FeCoGa₂ in I4/mmm by DFT (r2SCAN) => N(EF) 0.29 per eV per atom
K₃PuO₄(OH)₂·2H₂O in P2₁/c by r2SCAN+U => magnetization 0.054 T
PtSnS in P2₁3 by DFT (r2SCAN) => Vzz at the Sn nucleus 22.8 ×10²¹ V/m², quadrupole asymmetry parameter for tin 0.00, Vzz at the S nucleus -1.96 ×10²¹ V/m², quadrupole asymmetry parameter for sulfur 0.00, S NQCC (absolute value) 3.29 MHz, max. NQR freq. (S) 1.64 MHz
Ti₅NiZn₄ in P4/mmm by DFT (r2SCAN) (remark: metallic, and in good metals electrons carry most of the heat) => ratio of bulk to shear moduli (K/G) 2.09, longitudinal wave speed cL 5.64 km/s, transverse sound velocity 3.05 km/s, mean acoustic wave velocity 3.40 km/s, Debye temperature (ΘD) 411 K, minimum lattice contribution to the thermal conductivity 1.1 W/m-K
SrMg2Cu2Sn2 in R-3m by DFT (r2SCAN) => N(EF) 0.23 per eV per atom
C13H16BNO2 in C2/c by r2SCAN+rVV10 => average electron effective mass 3.50 mₑ
TlNiRhCl₆ in P312 by r2SCAN+U+rVV10 => Vzz at the Rh nucleus 0.67 ×10²¹ V/m², quadrupole asymmetry parameter for rhodium 0.00, Vzz at the Cl nucleus 15.8 ×10²¹ V/m², quadrupole asymmetry parameter for chlorine 0.97, Cl NQCC (absolute value) 31.3 MHz, max. NQR freq. (Cl) 17.9 MHz
Ba₂La₄CuPtO₁₀ in Cmmm by DFT (r2SCAN) => electron DOS mass mde 15 mₑ, electron effective density of states (Nc) at 300 K 1.5e+21 cm^-3, spacing of the two lowest conduction bands in the spin channel of the CBM 1.21 eV, energy separation to the opposite-spin conduction band minimum 1.15 eV, hole effective mass 4.1 mₑ, valence band DOS mass 5.4 mₑ
ThSi₂ in I4₁/amd by DFT (r2SCAN) => V/N 20.5 Å^3/atom [experimental value: volume = 20.35 Å³/atom (diffraction)]
ScCu₂Sn₂ in I4/mmm by DFT (r2SCAN) => ε″ (interband, 3 eV) 19, ε″ (interband, 5 eV) 10
C₃H₁₂N₁₂O₂ in P1̄ by r2SCAN + spin-orbit coupling => spin splitting ΔEVB 0.00 meV, VB spin-splitting coefficient α 0.00 eV Å, energy separation of the spin-split conduction bands 0.00 meV, spin-splitting strength α in the conduction band 0.00 eV Å
C₁₂H₁₈BaN₈O₁₀ in C2 by r2SCAN+rVV10 => ⟨V_Bader⟩(Ba) 23.9 Å³, ⟨V_Bader⟩(C) 7.7 Å³, ⟨V_Bader⟩(O) 16.3 Å³, ⟨V_Bader⟩(N) 11.7 Å³, ⟨V_Bader⟩(H) 4.5 Å³